Calculated properties

According to HSE06 hybrid DFT, AlN (space group Fm-3m) has a calculated smallest direct gap of 7.204 eV. In the lab, AlN (F-43m) shows a smallest direct gap of 5.93 eV (film, spectroscopic ellipsometry).
At the DFT (PBEsol) level, a neutral aluminum-site vacancy in barium aluminum tantalate (space group #123) (40-atom host supercell, chemical potentials taken from the elemental phases) shows a ΔEf of 10.47 eV.
According to MACE-MPA-0 (machine-learned potential), GeMgO6SnTi (space group #146) has an E_form of -2.24 eV per atom.
At the PET-OMAD-S (machine-learned potential) level, a neutral Zn vacancy in CaZn2P2 (space group P-1) (under +1.5% of biaxial strain in the (10-10) plane, 30-atom cell, from the pure elements) shows a ΔEf of 2.26 eV.
At the DFT-LDA level, MoSi4W (space group #65) shows a mean density of states in a window of roughly ±0.4 eV centred on EF of 0.119 states/eV per atom.
At the DFT (PBE) level, the (11-20) surface of B2NP (space group R3m) (8.7 Å film) (remark: doubtful: it includes the strain energy of another functional's geometry) shows a surface formation energy of 0.43 J m-2.
At the r2SCAN meta-GGA level, a sheet of TaS2 shows a work function φ of 6.06 eV.
According to r2SCAN meta-GGA, the (110) surface of TaNbRu2 (space group P4/mmm) (8.7 Å film) has a work function φ of 4.72 eV.
According to r2SCAN+rVV10, a sheet of BiSbTe3 (space group C2/m) (1 layer) has a CBM depth below vacuum of 4.21 eV.
According to SCAN, rock-salt PbTe (space group Fm-3m) has a calculated smallest direct gap of 0.845 eV. Measurements on it find a smallest direct gap of 0.32 eV (rocksalt, 300 K, direct).
At the MS2 level, HfN3TiZr (space group #156) shows a mean density of states in a window of roughly ±0.4 eV centred on EF of 0.335 states/eV per atom.
At the DFT (PBE) level, a neutral lithium-site vacancy in BrClLiNa (space group #160) (periodic cell with 28 atoms) shows a total magnetic moment per cell of 0.996 μB and a highest spin magnetic moment among all atomic sites of 0.120 μB.
According to DFT (PBE), AuBiCuSn (space group #156) (remark: without LO-TO splitting) has a highest optical phonon frequency at Γ of 177 cm⁻¹.
According to DFT (PBEsol), the (001) surface of LaNbO4 (space group I41/a) (5.9 Å film) has a CBM depth below vacuum of 2.68 eV.
At the LAK level, the (0001) surface of alpha-quartz SiO2 (space group P3121) (5.5 Å film) (remark: doubtful: it includes the strain energy of another functional's geometry) shows a surface formation energy of 2.58 J m-2. Experiment gives SiO2 (quartz, P3121) a mean surface energy of 0.78 J/m² (powder).
According to PET-OMat-S (machine-learned potential), the (100) surface of CaPd2P2 (space group I4/mmm) (4.1 Å film) has a surface formation energy of 0.84 J m-2.
At the SevenNet-l3i5 (machine-learned potential) level, CdHgTe3Zn (space group #44) shows a lowest Γ-point phonon frequency excluding acoustic modes (imaginary reported as negative) of 27.16 cm⁻¹.
At the DFT (PBEsol) level, a neutral Cd vacancy (next to 3 S and 1 Se) in Cd2SSe (space group P3m1) (36-atom cell) shows a calculated largest energy gap near the Fermi level of 0.884 eV and a calculated energy separation between the highest filled and lowest empty states of 0.000 eV.
According to PBEsol+D3(BJ), a freestanding sheet of In6SSe4Te (space group #8) (1L) has a calculated band gap of 1.13 eV.
At the SevenNet-l3i5 (machine-learned potential) level, a neutral F vacancy in matlockite-type BaFCl (space group P4/nmm) (24-atom cell, from the pure elements) shows a ΔEf of 5.29 eV.
At the DFT-LDA level, AlAs2In2P (space group #8) shows a cell volume per atom of 24.8 Å³/atom.
According to DFT (PBE), Li substituting for Au (next to 8 Cu and 4 Pd) in PdAu2Cu5 (space group P4/mmm) (1 in 8) has a substitution energy of -0.32 eV.
At the DFT (PBEsol) level, scandium-site tungsten in B2 CuSc (space group #221) (1/16 substitution) (remark: doubtful: it includes the strain energy of another functional's geometry) shows a substitution energy of 2.27 eV.
At the MACE-MPA-0+D3(BJ) (machine-learned potential) level, a freestanding sheet of Cd3Cl8Zn (space group #12) (1L) shows an E_form of -1.23 eV per atom.